DFT results

* Fe2Pt3 in Fdd2, orthorhombic: r2SCAN largest atomic magnetic moment 3.36 μB, spontaneous magnetization 1.24 T, Fermi-level spin polarization magnitude 51 %, ferromagnetic stabilization energy relative to the lowest competing magnetic order 47 meV per magnetic atom
* Rb4FeCrO8 in Pmn21: r²SCAN+U (remark: the magnetic order is undecided) largest atomic magnetic moment 1.43 μB, spontaneous magnetization 0.09 T, ferromagnetic stabilization energy relative to the lowest competing magnetic order 0.0 meV per magnetic atom
* TiV2O6 in Cm, monoclinic: r²SCAN+U largest atomic magnetic moment 0.78 μB, spontaneous magnetization 0.00 T, ferromagnetic stabilization energy relative to the lowest competing magnetic order -1 meV per magnetic atom
* MgMn4S5 in I4/mmm, tetragonal: r2SCAN largest atomic magnetic moment 4.31 μB, spontaneous magnetization 0.00 T, ferromagnetic stabilization energy relative to the lowest competing magnetic order -106 meV per magnetic atom
* Ti7Ta in Amm2, orthorhombic: r2SCAN (remark: the magnetic order is undecided) largest atomic magnetic moment 0.48 μB, spontaneous magnetization 0.00 T, Fermi-level spin polarization magnitude 0.00 %, ferromagnetic stabilization energy relative to the lowest competing magnetic order -3.9 meV per magnetic atom
* La3Ni2O7 in Cmcm: r²SCAN+U (remark: the magnetic order is undecided) largest atomic magnetic moment 1.43 μB, spontaneous magnetization 0.23 T, Fermi-level spin polarization magnitude 100 %, ferromagnetic stabilization energy relative to the lowest competing magnetic order 0.0 meV per magnetic atom; vs experiment: ordered moment 0.66 μB (powder, for Ni, 4 K, muon spin rotation)
* CsMnGaF7 in C2, monoclinic: r²SCAN+U (remark: the magnetic order is undecided) largest atomic magnetic moment 3.30 μB, spontaneous magnetization 0.31 T, ferromagnetic stabilization energy relative to the lowest competing magnetic order 0.0 meV per magnetic atom
* CuPtCl4 in Pbam, orthorhombic: r²SCAN+rVV10 largest atomic magnetic moment 0.56 μB, spontaneous magnetization 0.00 T, ferromagnetic stabilization energy relative to the lowest competing magnetic order -6 meV per magnetic atom
* Cs4Na4Sb in I4/m, tetragonal: r2SCAN largest atomic magnetic moment 0.12 μB, spontaneous magnetization 0.00 T, Fermi-level spin polarization magnitude 0.00 %
* CuPd3O4 in Fmmm, orthorhombic: r²SCAN+U largest atomic magnetic moment 0.58 μB, spontaneous magnetization 0.00 T, Fermi-level spin polarization magnitude 0.00 %, ferromagnetic stabilization energy relative to the lowest competing magnetic order -6.9 meV per magnetic atom
* Mg3CrV2F12 in P-1: r2SCAN largest atomic magnetic moment 3.08 μB, spontaneous magnetization 0.00 T, ferromagnetic stabilization energy relative to the lowest competing magnetic order -27 meV per magnetic atom
* Ba2NiO3 in Immm, orthorhombic: r²SCAN+U largest atomic magnetic moment 1.55 μB, spontaneous magnetization 0.00 T, ferromagnetic stabilization energy relative to the lowest competing magnetic order -95 meV per magnetic atom
* V2Si4O11 in P1: r²SCAN+U largest atomic magnetic moment 1.48 μB, spontaneous magnetization 0.00 T, ferromagnetic stabilization energy relative to the lowest competing magnetic order -108 meV per magnetic atom
* Ruddlesden-Popper Ca2MnO4 in I41/acd, tetragonal: r²SCAN+U largest atomic magnetic moment 2.50 μB, spontaneous magnetization 0.00 T, ferromagnetic stabilization energy relative to the lowest competing magnetic order -34 meV per magnetic atom; vs experiment: ordered moment 2.6 μB (for Mn, 1.5 K, neutron powder diffraction)
* Cu6Cr3RhMo4O24 in P1, triclinic: r2SCAN largest atomic magnetic moment 2.18 μB, spontaneous magnetization 0.08 T, ferromagnetic stabilization energy relative to the lowest competing magnetic order -84 meV per magnetic atom
* Cu3CrS3 in R-3, rhombohedral: r²SCAN+rVV10 largest atomic magnetic moment 2.91 μB, spontaneous magnetization 0.33 T, ferromagnetic stabilization energy relative to the lowest competing magnetic order 8 meV per magnetic atom
* Cu2NiTiO4 in C2/m, monoclinic: r²SCAN+U largest atomic magnetic moment 1.67 μB, spontaneous magnetization 0.00 T, ferromagnetic stabilization energy relative to the lowest competing magnetic order -4 meV per magnetic atom
* Mo2Mn3Ge3 in P63/mcm: r2SCAN largest atomic magnetic moment 3.65 μB, spontaneous magnetization 1.03 T, Fermi-level spin polarization magnitude 14 %, ferromagnetic stabilization energy relative to the lowest competing magnetic order 21.2 meV per magnetic atom
* Co5Ge3 in P-62m: r2SCAN largest atomic magnetic moment 1.73 μB, spontaneous magnetization 0.31 T, Fermi-level spin polarization magnitude 47 %, ferromagnetic stabilization energy relative to the lowest competing magnetic order -18.2 meV per magnetic atom
* γ-Cu2V2O7: r²SCAN+U largest atomic magnetic moment 0.72 μB, spontaneous magnetization 0.00 T, ferromagnetic stabilization energy relative to the lowest competing magnetic order -4 meV per magnetic atom; vs experiment: Cu2V2O7 (Fdd2): ordered moment 0.84 μB (for Cu, 5 K, neutron powder diffraction)
* CuNOF4 in C2/m, monoclinic: r²SCAN+rVV10 largest atomic magnetic moment 1.13 μB, spontaneous magnetization 0.00 T, ferromagnetic stabilization energy relative to the lowest competing magnetic order -187 meV per magnetic atom
* Y4N3Br in R-3m: r²SCAN+rVV10 (remark: the magnetic order is undecided) largest atomic magnetic moment 0.08 μB, spontaneous magnetization 0.06 T, Fermi-level spin polarization magnitude 49 %
* Mn4Al3Si5 in P4mm, tetragonal: r2SCAN (remark: the magnetic order is undecided) largest atomic magnetic moment 1.00 μB, ferromagnetic stabilization energy relative to the lowest competing magnetic order -1 meV per magnetic atom
* CuTiO3 in C2/m: r²SCAN+U largest atomic magnetic moment 0.68 μB, spontaneous magnetization 0.00 T, ferromagnetic stabilization energy relative to the lowest competing magnetic order -4 meV per magnetic atom
* CuZn2(AsO4)2 in P-1, triclinic: r²SCAN+U largest atomic magnetic moment 0.72 μB, spontaneous magnetization 0.00 T, ferromagnetic stabilization energy relative to the lowest competing magnetic order -1 meV per magnetic atom
* Al2VO4 in Imma, orthorhombic: r²SCAN+U largest atomic magnetic moment 2.13 μB, spontaneous magnetization 0.00 T, ferromagnetic stabilization energy relative to the lowest competing magnetic order -229 meV per magnetic atom
* CuHfO3 in P21/c, monoclinic: r²SCAN+U (remark: the magnetic order is undecided) largest atomic magnetic moment 0.70 μB, spontaneous magnetization 0.21 T, ferromagnetic stabilization energy relative to the lowest competing magnetic order 0.0 meV per magnetic atom
* GdFeNi4 in Pmma: r2SCAN largest atomic magnetic moment 7.15 μB, spontaneous magnetization 0.39 T, Fermi-level spin polarization magnitude 50 %, ferromagnetic stabilization energy relative to the lowest competing magnetic order -31 meV per magnetic atom; vs experiment: GdFeNi4 (P6/mmm): saturation moment per atom 0.542 μB
* LuCuO3 in Pnma, orthorhombic: r²SCAN+U largest atomic magnetic moment 0.86 μB, spontaneous magnetization 0.00 T
* Ba4SrCo2N4 in P21/c: r2SCAN largest atomic magnetic moment 1.58 μB, spontaneous magnetization 0.18 T, ferromagnetic stabilization energy relative to the lowest competing magnetic order 4 meV per magnetic atom
* Ti2O3 in Pbca, orthorhombic: r²SCAN+U largest atomic magnetic moment 0.65 μB, spontaneous magnetization 0.00 T, ferromagnetic stabilization energy relative to the lowest competing magnetic order -14 meV per magnetic atom
* ScNiAl2 in P4/mmm, tetragonal: r2SCAN (remark: the magnetic order is undecided) largest atomic magnetic moment 0.26 μB, spontaneous magnetization 0.07 T, Fermi-level spin polarization magnitude 27 %, ferromagnetic stabilization energy relative to the lowest competing magnetic order 0.5 meV per magnetic atom